| Crystal | Space group | Case | Theory | Remark | Result | experiment |
|---|---|---|---|---|---|---|
| melilite-type Ge2MnO7Sr2 | - | N_O defect (site 2 of 3), 1 in every 28 substituted | hybrid DFT (HSE06) | doubtful: the cell's symmetry or starting geometry may have kept it from a lower structure | calculated largest eigenvalue gap in the neighborhood of the Fermi level 2.272 eV; calculated gap between the highest occupied and lowest unoccupied levels 0.094 eV | undoped Ge2MnO7Sr2 (P-421m): band gap 3.5 eV (powder, diffuse reflectance) |
| MgPt2Zn2Ga2 | R-3m | (11-20) surface, 8.6 Å film | hybrid DFT (HSE06) | doubtful: it includes the strain energy of another functional's geometry | surface energy per unit area 1.17 J m⁻² | - |
| barium aluminum sulfide | I422 | (100) surface, d_slab = 15.3 Å | MACE-MPA-0 (machine-learned potential) | - | surface energy per unit area 0.25 J m⁻² | - |
| CaPb4Se5 | I4/m | - | GFN1-xTB (tight binding) | - | cell volume per atom 25.2 Å³/atom | - |
| ordered Sn0.0625Ge0.9375 | R3m | Vac_Ge^× defect (site 2 of 15), 48-atom simulation cell | DFT (PBEsol) | - | calculated gap between the highest occupied and lowest unoccupied levels 0.000 eV | - |
| Cd4FeOSe4 | I-4 | (100) surface, d_slab = 13.6 Å | DFT (PBEsol) | - | magnetic moment per atom 0.40 Bohr magnetons per atom | - |
| PtSe6Ta2 | C2/m | - | optB88-vdW | doubtful: it includes the strain energy of another functional's geometry | E_f -0.68 eV atom⁻¹ | - |
| trizinc dinitride | Ia-3 | Ge_Zn defect, 1 in every 24 substituted | hybrid DFT (HSE06) | - | calculated largest eigenvalue gap in the neighborhood of the Fermi level 0.539 eV; calculated gap between the highest occupied and lowest unoccupied levels 0.000 eV | Zn3N2 (cubic anti-bixbyite, Ia-3): optical gap 1.31 eV (film, optical transmittance and reflectance) |
| In3Al2P5 | Cm | (010) surface, 4.0 Å film | HSEsol | - | electron affinity χ 3.49 eV | - |
| ordered W0.25Mo0.75S1.5Se0.5 | Imm2 | S_Se^× defect, supercell size: 24 atoms, reference: pure elements | MACE-MPA-0 (machine-learned potential) | doubtful: it includes the strain energy of another functional's geometry | defect formation enthalpy ΔHf -0.46 eV | - |
| Al2V5 | C2/m | (100) surface, d_slab = 9.1 Å | hybrid DFT (HSE06) | doubtful: it includes the strain energy of another functional's geometry | surface energy per unit area 2.59 J m⁻² | - |
| Mn3N | - | (11-20) film, about 8 Å thick, with Re for the outermost Mn | DFT (PBEsol) | - | mean distance to the closest neighbouring atom 2.036 Å; geometric thickness (center to center of the outermost atoms) 6.753 Å; nearest-neighbour distance from a substitution site to the rest of the slab 1.999 Å | - |
| HfPd3 | Pm-3m | Pd_Hf^× defect, 32-atom cell, Hf-rich growth conditions | MS-PBEl | doubtful: it includes the strain energy of another functional's geometry | defect formation enthalpy ΔHf 4.26 eV | - |
| MgN6Ti5 | C2/m | Mo_Ti defect (site 3 of 3), 1 in every 15 substituted | DFT (r2SCAN) | - | DOS near EF (about ±0.4 eV) 0.300 states/eV per atom | - |
| GaBN2 | P3m1 | - | HSE06@PBE | - | calculated energy gap 4.81 eV | - |
| LaPd6Sc | P4/mmm | Vac_Pd^× defect (next to 8 Pd and 4 Sc), supercell size: 32 atoms, reference: pure elements | OFR2 | doubtful: it includes the strain energy of another functional's geometry | defect formation enthalpy ΔHf 1.95 eV | - |
| GeY | I41/amd | (001) surface, d_slab = 21.3 Å | DFT (r2SCAN) | - | vacuum work function 2.60 eV | - |
| Co8Cu6FeRu | Fmmm | - | DFT (r2SCAN) | - | magnetic moment per atom 1.21 Bohr magnetons per atom | - |
| ordered In0.375Al0.625P0.75Sb0.25 | Cm | Vac_Sb^× defect (next to 4 Al), supercell size: 48 atoms, reference: pure elements | DFT (PBEsol) | doubtful: it relaxed to a cell whose proportions differ from the given one's by over 8% | defect formation enthalpy ΔHf 1.37 eV | - |
| MnIn2S2Se2 | Cm | Fe substituting for Mn, 1 in 4 | hybrid DFT (HSE06) | doubtful | substitution energy 0.78 eV | - |
| B2GaP3 | Imm2 | - | SevenNet-l3i5 (machine-learned potential) | - | Hill-averaged shear modulus GH 72.54 GPa; Young's modulus E in the Hill approximation 189.0 GPa; Poisson's ratio from the Hill-averaged bulk and shear moduli 0.303; Vickers hardness (empirical model) 10.95 GPa; longitudinal wave velocity of the polycrystalline aggregate 8.321 km s⁻¹; transverse sound velocity vt of the polycrystalline aggregate 4.427 km s⁻¹ | - |
| MgBi2O6 | P42/mnm | Cl substituting for O (site 2 of 2), 1 in 24 | DFT (PBEsol) | - | calculated gap between the highest occupied and lowest unoccupied levels 0.000 eV | - |
| BaSe2S | P-421m | (100) surface, 7.1 Å film | DFT (r2SCAN) | - | ionisation energy 5.37 eV | - |
| CrGaV6 | Pm-3 | Si_Ga defect, 1 in every 4 substituted | DFT (r2SCAN) | - | substitution energy -1.06 eV | - |